Calculated properties

compound  space group  case  theory  remark  highest Γ-point phonon frequency [cm⁻¹]  expt.
Ge2BiSb3Te8  R3m  -  PET-MAD-S 1.6 (machine-learned potential)  without LO-TO splitting  150  -
half-Heusler TiCoSb  F-43m  -3% biaxial strain in the (111) plane, other dimensions held  GGA-PBEsol  without LO-TO splitting  300  unstrained TiCoSb (half-Heusler, F-43m): highest zone-centre phonon = 264 cm⁻¹ (300 K, Raman spectroscopy)
CaPbRu2O6  I-42m  -  MACE-MPA-0 (machine-learned potential)  without LO-TO splitting  582  -
Si5Ge2Sn3  R3m  -  PET-OMAD-S (machine-learned potential)  without LO-TO splitting  465  -
In2MoO6  P4_2/mnm  -  GGA-PBE  without LO-TO splitting  766  -
TiSiC2  R3m  uniaxially strained by +1% along [0001]  GGA-PBE  without LO-TO splitting  727  -
YPbPI2  P-6m2  -  rVV10  without LO-TO splitting  340  -
hcp Mg  -  -  CHGNet 0.3.0 (machine-learned potential)  without LO-TO splitting  166  highest zone-centre phonon = 7.23 THz (hcp, 290 K, Γ3+ mode, from force-constant fit to measured phonon data)
Ge5C3  P-43m  -  DFT-LDA  without LO-TO splitting  627  -
LaCuOS  P4/nmm  +3% uniaxial strain along [110], other dimensions held  GGA-PBEsol  without LO-TO splitting  460  -
Ge3Si  P3m1  -  r2SCAN meta-GGA  without LO-TO splitting  399  -
ScCuS2  P3m1  -  GGA-PBEsol  without LO-TO splitting  371  -
Na4Zn4AsP3  P-43m  -  SevenNet-0 (machine-learned potential)  without LO-TO splitting  287  -
WSSe  P-3m1  under uniaxial strain of +1.5% in the [11-20] direction, other dimensions fixed  CHGNet 0.3.0+D3(BJ) (machine-learned potential)  without LO-TO splitting  381  WSSe (P3m1): highest zone-centre phonon = 422 cm⁻¹ (film, 1 layer, 10 K, Raman)
Sc2Ge2Se5  P-3m1  -  rVV10  without LO-TO splitting  264  -
InAlO3  P63/mmc  -1% biaxial strain in the (10-10) plane  GGA-PBE  without LO-TO splitting  759  -
B2 RuTa  Pm-3m  -  GGA-PBEsol  without LO-TO splitting  143  -
BiSbTe2  P3m1  -3.6% equibiaxial strain in (0001), other strain components zero  PBE+D3(BJ)  without LO-TO splitting  175  -
W2Nb2C3  I4/mmm  -  PET-OMat-S (machine-learned potential)  without LO-TO splitting  698  -
ZrSSe  -  sheet  GFN1-xTB (tight binding)  without LO-TO splitting  271  -
SrCd2PAs  P4mm  -  PET-OMAD-S (machine-learned potential)  without LO-TO splitting  293  -
Al2NP  P3m1  +2.4% (0001) biaxial strain  GGA-PBE  without LO-TO splitting  621  -
TiSi5N8  I-4  -  PET-OMat-S+D3(BJ) (machine-learned potential)  without LO-TO splitting  925  -
wurtzite BP  -  -  PET-OMat-S (machine-learned potential)  without LO-TO splitting  799  BP (zinc blende, F-43m): highest zone-centre phonon = 794 cm⁻¹ (300 K, Raman scattering)
AgSbOSe  P3m1  -  MACE-MPA-0 (machine-learned potential)  without LO-TO splitting  509  -
P  -  sheet, -1.6% biaxial strain in its plane  vdW-DF-C09  without LO-TO splitting  477  -
La2Ag2Zr3O10  I4/mmm  -  MACE-MPA-0+D3(BJ) (machine-learned potential)  without LO-TO splitting  776  -
Pd2Au3Cd2Si3  P2/m  -  PET-OMat-S (machine-learned potential)  without LO-TO splitting  360  -
GaAl3O6  R3  -  r2SCAN meta-GGA  without LO-TO splitting  744  -
SnCdHgSe3  P3m1  -  GGA-PBEsol  without LO-TO splitting  179  -
NiCu4  R-3m  -  EAM (force field)  without LO-TO splitting  280  -
Pb2GeSiO8  C2/m  -  PET-MAD-S 1.6 (machine-learned potential)  without LO-TO splitting  765  -